DFT results

Crystal; Symmetry; Case; Functional; Result; observed
Cd₂HgSeTe₂; Imm2, No. 44; -; r²SCAN; E_f -0.47 eV/atom; -
ordered Cs₀.₅Na₀.₅LiSnS₂; Cm, No. 8; -; MACE-MPA-0 (machine-learned potential); lowest zone-centre optic mode frequency (negative when imaginary) 24.02 cm-1; -
Cu2HgSiSSe3; Cm; -; HSE; computed electronic band gap 1.16 eV; -
GaTiZr₄; P4/mmm, No. 123; -; PBEsol+DMFT; "largest local d moment surviving at long times in the paramagnet 0.236 μB; largest instantaneous d-shell moment m_inst 1.663 μB; m*/m_band 1.061"; -
AuZn; I4₁/amd, No. 141; -; LDA; volume 15.0 Å³ per atom; AuZn (Pm-3m): volume 15.58 Å³/atom (diffraction)
Mo₂RuTi; F-43m, No. 216; at 9 GPa; r²SCAN; lowest zone-centre optic mode frequency (negative when imaginary) 201.4 cm-1; -
Au₄GeMg₂Zr; P4/mmm, No. 123; -; r²SCAN+SOC; E_f -0.41 eV/atom; -
TaCr2; Fd-3m; +2% uniaxial strain along [111]; GGA-PBEsol; volume 13.5 Å³ per atom; unstrained TaCr2 (P63/mmc): volume 14.11 Å³/atom (diffraction)